Simulation summary

## Al2NP (space group No. 160), substitutional S on the P site, doped with 12.5% sulfur
GGA-PBE results
unit-cell parameter a: 3.475 angstrom
cell length c: 17.50 angstrom
change in average atomic volume: -0.287 %

## YSc2N3 (space group No. 12)
GGA-PBE results
unit-cell parameter a: 17.06 angstrom
unit cell dimension b: 3.286 angstrom
cell length c: 5.706 angstrom
ρ: 4.865 g/cc
average nearest-neighbor distance: 2.273 angstrom
lattice parameter β (conventional cell): 109.5 degrees

## Ga3Al3N2P4 (space group No. 8)
LDA results
unit-cell parameter a: 13.33 angstrom
unit cell dimension b: 3.602 angstrom
cell length c: 8.617 angstrom
lattice parameter β (conventional cell): 106.2 degrees

## K2MnV2O7 (space group No. 113)
GGA-PBEsol results
unit-cell parameter a: 8.536 angstrom
cell length c: 5.516 angstrom
measured: a = 8.609, c = 5.537 Å (single crystal, single-crystal X-ray diffraction)

## WMoC (space group No. 18), substitutional P on the C site (next to 2 Mo and 4 W), doped with 12.5% phosphorus
r²SCAN results
unit-cell parameter a: 4.762 angstrom
unit cell dimension b: 5.321 angstrom
cell length c: 6.098 angstrom
avg. dopant–NN distance (6 neighbors): 2.309 angstrom
change in average atomic volume: 3.624 %

## ordered Ga0.5Al0.5As (space group No. 156)
r²SCAN results
unit-cell parameter a: 4.000 angstrom
cell length c: 19.78 angstrom

## Y2GeSiO7 (space group No. 8)
GGA-PBEsol results
unit-cell parameter a: 6.918 angstrom
unit cell dimension b: 9.044 angstrom
cell length c: 4.845 angstrom

## AgGaOSe (space group R3m)
PBE+D3(BJ) results
unit-cell parameter a: 3.055 angstrom
cell length c: 25.05 angstrom
ρ: 6.705 g/cc
average nearest-neighbor distance: 2.402 angstrom
mean Ga–neighbor distance (3 nearest neighbors): 1.931 angstrom

## ZrN (space group No. 139), -3% biaxial strain in the (001) plane
GGA-PBE results
unit-cell parameter a: 3.153 angstrom
cell length c: 4.657 angstrom

## WSe2 (space group No. 194), -4.5% biaxial strain in the (0001) plane
PBE+D3(BJ) results
unit-cell parameter a: 3.133 angstrom
cell length c: 13.03 angstrom
measured: unstrained WSe2 (2H, P63/mmc): a = 3.286 Å

## NbSeTe (space group P-6m2), Bi substituting for Se (site 1 of 2), 1 in 12
PBE+D3(BJ) results
unit-cell parameter a: 3.494 angstrom
cell length c: 26.53 angstrom
avg. dopant–NN distance (3 neighbors): 2.988 angstrom
change in average atomic volume: 0.489 %

## Mg6HgSn (space group No. 123)
GGA-PBE results
unit-cell parameter a: 4.413 angstrom
cell length c: 9.100 angstrom